First-principles data

Compound & Symmetry & Case & Functional & Remark & Result & measured \\
\hline
Br$_2$IInSn & No. 12 & - & PET-MAD-S 1.6 (machine-learned potential) & - & B$_0$ 10 GPa & - \\
K4H2ClBr & P2/m & - & hybrid DFT (HSE06) & - & formation enthalpy -1.09 eV per atom & - \\
GaInTiZr & No. 99 & - & HISS & - & electronic DOS in a window of about ±0.2 eV centered on the Fermi energy 0.422 states/eV per atom; average Fermi velocity 5.166 10⁵ m/s & - \\
β-cristobalite aluminium phosphate & No. 216 & - & DFT (r2SCAN) & - & formation enthalpy -2.91 eV per atom & AlPO4 (phase not stated): formation enthalpy -1733.8 kJ/mol, or -2.9949 eV/atom (single crystal, 298 K) \\
CrNb$_3$Ru$_4$ & No. 229 & - & PET-OMat-S (machine-learned potential) & without LO-TO splitting & highest-frequency Γ mode without LO–TO splitting 233 cm-1 & - \\
Br$_2$CaZn & No. 166 & - & PET-OMAD-S (machine-learned potential) & without LO-TO splitting & highest-frequency Γ mode without LO–TO splitting 238 cm-1 & - \\
Rh$_2$TiZn & No. 47 & - & rev-vdW-DF2 & - & electronic DOS in a window of about ±0.2 eV centered on the Fermi energy 0.297 states/eV per atom; average Fermi velocity 2.377 10⁵ m/s & - \\
CuIn$_3$Ni$_2$ & No. 164 & - & HSE12s & - & B$_0$ 116 GPa & - \\
PdPt3Ag & C2/c & - & hybrid DFT (HSE06) & - & formation enthalpy 0.00 eV per atom & - \\
AuCaMgSi$_2$ & No. 119 & - & DFT (LDA) & - & wavenumber of the lowest-lying optical phonon at the Brillouin zone centre (negative if imaginary) 107.9 cm-1 & - \\
alpha-silver aluminum oxide & - & - & DFT-PBEsol & - & cell volume per atom 10.9 Å³/atom & AgAlO2 (P63/mmc): volume 11.09 Å³/atom (diffraction) \\
Mg2C3 & C2/m & - & DD-RSH-CAM & - & calculated min. direct gap 3.506 eV & - \\
kesterite Cu2ZnGeS4 & I-4 & +2% biaxial strain in the (100) plane & hybrid DFT (HSE06) & - & calculated min. direct gap 1.925 eV; ΔE vs. the undeformed cell 4.542 meV atom⁻¹; half-trace of the in-plane stress tensor (compression negative) 1.879 GPa & unstrained Cu2ZnGeS4 (I-4): band gap 2.11 eV (10 K, optical transmission) \\
ZrTi2AlB & P4/mmm & - & hybrid DFT (HSE06) & - & wavenumber of the lowest-lying optical phonon at the Brillouin zone centre (negative if imaginary) 169.2 cm-1 & - \\
MgSe$_2$Zn & No. 115 & 2 GPa & hybrid DFT (HSE06) & - & cell volume per atom 23.9 Å³/atom & - \\
D022 VAl3 & I4/mmm & - & hybrid DFT (HSE06) & - & calculated bandgap energy 0.00 eV & - \\
GaLuO$_3$ & No. 74 & - & DD-PBE0 & - & calculated bandgap energy 5.67 eV & - \\
Sc3Ni2Zn & P4/mmm & - & rMS-RPBEl & - & electronic DOS in a window of about ±0.2 eV centered on the Fermi energy 0.687 states/eV per atom & - \\
AuBaIn$_3$ & No. 107 & - & PBEsol+D3(BJ) & doubtful: it includes the strain energy of another functional's geometry & formation enthalpy -0.50 eV per atom & - \\
Be$_2$GeP$_4$Sn & No. 82 & - & PET-OMAD-S (machine-learned potential) & - & polycrystalline shear modulus in the Voigt-Reuss-Hill approximation 50.02 GPa; E$_{VRH}$ 124.1 GPa; C$_{11}$ 127.1 GPa; C$_{12}$ 55.78 GPa; C$_{13}$ 55.67 GPa; C$_{33}$ 128.6 GPa & - \\
MgO$_2$Sr & No. 141 & - & rigid-ion Morse (force field) & - & cell volume per atom 13.6 Å³/atom & - \\
OSb$_2$Sr$_2$Zn$_2$ & No. 194 & - & PET-OMAD-S (machine-learned potential) & - & cell volume per atom 23.5 Å³/atom & - \\
rock-salt magnesium selenide & - & strained +5.4% in shear between [110] and [001] & PET-OMAD-S (machine-learned potential) & - & ΔE vs. the undeformed cell 7.354 meV atom⁻¹; shear stress 2.163 GPa & - \\
hexagonal WO3 & P6/mmm & - & DFT-PBEsol & - & formation enthalpy -2.18 eV per atom & WO3 (monoclinic, P21/c): formation enthalpy -842.7 kJ/mol, or -2.184 eV/atom (298 K) \\
tantalum diboride & No. 166 & - & r2SCAN-L & - & cell volume per atom 10.5 Å³/atom & TaB2 (P6/mmm): volume 8.98 Å³/atom (diffraction) \\
Se$_2$Te & No. 5 & - & HSE06+D3 & - & calculated min. direct gap 1.821 eV & - \\
Ag4 Cu1 Ru1 Sc4 & No. 65 & - & DFT (LDA) & - & calculated bandgap energy 0.00 eV & - \\
CsRbK2MgAs2 & R3m & - & hybrid DFT (HSE06) & - & calculated bandgap energy 0.92 eV & - \\
AgCo$_3$NbNi & No. 160 & +1.5% biaxial strain in (0001), no Poisson relaxation & vdW-DF-cx & - & calculated bandgap energy 0.00 eV & - \\
AlCaGaS$_2$Se$_2$ & No. 4 & - & hybrid DFT (HSE06) & - & hole effective mass m$_h$* harmonically averaged over directions 1.281 m₀; mixing enthalpy with respect to Cmcm CaGaAlS$_4$ and Cmcm CaGaAlSe$_4$ 6.478 meV atom⁻¹ & - \\
Fe$_2$NiSi & No. 44 & - & SevenNet-0 (machine-learned potential) & - & maximum zone-centre vibrational frequency of the computational cell 334.2 cm-1 & - \\
lead metatantalate & No. 123 & +2.25% strain along the [001] axis, no transverse cell relaxation & hybrid DFT (HSE06) & - & calculated bandgap energy 3.15 eV & - \\